Calculated properties

orthorhombic Ge7C [Amm2, #38], -1.6% biaxial strain in the (001) plane by GFN1-xTB (tight binding) => volume 21.1 Å³ per atom
rhombohedral MgZnO2 [R-3m, #166], +1.8% shear strain between [0001] and [11-20] by hybrid DFT (HSE06) => calculated smallest direct gap 4.792 eV [measured: MgZnO2 (alloy, P63mc): band gap 4.5 eV (film)]
orthorhombic Ca2SnTe3 [Immm, #71], +2% uniaxial strain along [010], other dimensions held by DFT (r2SCAN) => mean distance to the nearest neighbour 3.200 Å, shortest distance from Sn to its first shell of neighbours 3.211 Å, longest distance from Sn to its first shell of neighbours 3.256 Å
rhombohedral Ti3Mo4 [R-3m, #166] by hybrid DFT (HSE06) => calculated band gap 0.00 eV
α-mercury sulfide by DFT (PBEsol) => bulk modulus 23 GPa [measured: bulk modulus 19.4 GPa (powder, high-pressure X-ray diffraction to 20 GPa)]
rhombohedral Rb4SeTe [R-3m, #166] by DFT-LDA => calculated band gap 1.74 eV
monoclinic K2Cd2SSe2 [C2/m, #12] by DFT (r2SCAN) => volume 29.8 Å³ per atom
orthorhombic AgSn4 [Ccce, #68] by DFT (PBEsol) => density 7.755 g/cm³, mean distance to the nearest neighbour 2.860 Å, lattice constant a 6.517 Å, lattice constant b 11.63 Å, lattice constant c 6.582 Å, mean distance from the Ag site to its 8 nearest neighbours 2.880 Å
tetragonal Ru2Ni2GeSi [P4mm, #99] by DFT (r2SCAN) => lowest optical phonon at the zone centre (negative if imaginary) 138.2 cm⁻¹
tetragonal CuAl3P2S2 [P-4m2, #115] by DFT (r2SCAN) => energy of formation -0.85 eV per atom
cubic YPd2Ga [Fm-3m, #225] by PET-OMAD-S (machine-learned potential) => energy of formation -0.82 eV per atom
trigonal InAl2P2N [P3m1, #156] by DFT (PBEsol) (remark: without LO-TO splitting) => top optical phonon 679 cm⁻¹
rhombohedral MgHg3S2Se2 [R3m, #160] by MACE-MPA-0 (machine-learned potential) => shear modulus (Hill average) 13.88 GPa, Young's modulus (Hill average) 37.72 GPa, elastic constant C11 69.03 GPa, elastic constant C12 35.47 GPa, elastic constant C13 29.37 GPa, elastic constant C33 73.44 GPa
tetragonal barium metatantalate (BaTa2O6) [P4/mmm, #123] by DFT (PBEsol) => bulk modulus 210 GPa
tetragonal BaIr2Sb2 [I4/mmm, #139] by hybrid DFT (HSE06) (remark: without LO-TO splitting) => top optical phonon 209 cm⁻¹
orthorhombic TiSn [Pnma, #62] by DFT (PBEsol) => calculated band gap 0.00 eV